First-principles data

Ca2Cu3Ge (P63/mmc), (10-10) surface, 13.8 Å film / PBEsol / calculated band gap 0.00 eV
Ni6SiS2 (I4mm), (100) surface, 6.9 Å film / HISS / calculated band gap 0.00 eV
ordered Sn$_{0.125}$Ge$_{0.25}$Si$_{0.625}$ (I-42m) / HSE06 / calculated band gap 1.07 eV
BaMnFeAs$_{2}$ (I-4m2), (1 0 0) surface, film thickness 7.9 Å / WC / calculated band gap 0.00 eV
YZnAsO (R-3m) / HSE06 / calculated band gap 1.44 eV [experimental value: YZnAsO (P4/nmm): band gap = 1.9 eV (optical)]
Sc$_{2}$Pt$_{2}$Ga, slab model of the (100) surface, with a thickness of about 8 Å, orientation given in the ordered crystal's own axes / r2SCAN / calculated band gap 0.00 eV
BaCo2N2, (101) film, about 8 Å thick (on the ordered crystal's own axes), with Zn for the outermost Co / r2SCAN (remark: doubtful) / calculated band gap 0.00 eV
Au$_{3}$InSb$_{2}$ (I4/mmm) / MS-B86bl / calculated band gap 0.00 eV
ordered In$_{0.6}$Al$_{0.4}$P$_{0.6}$As$_{0.4}$ (Imm2), (1 0 0) surface, film thickness 4.1 Å / HSE06 / calculated band gap 2.31 eV
K$_{2}$MnI$_{5}$Cl (I4mm) / HSE06 / calculated band gap 0.00 eV
MgYZn$_{2}$In (F222) / SOGGA / calculated band gap 0.00 eV
NbFe$_{4}$Pt$_{5}$ (P4/mmm), (1 0 1) surface, film thickness 10.8 Å / HSE06 / calculated band gap 0.00 eV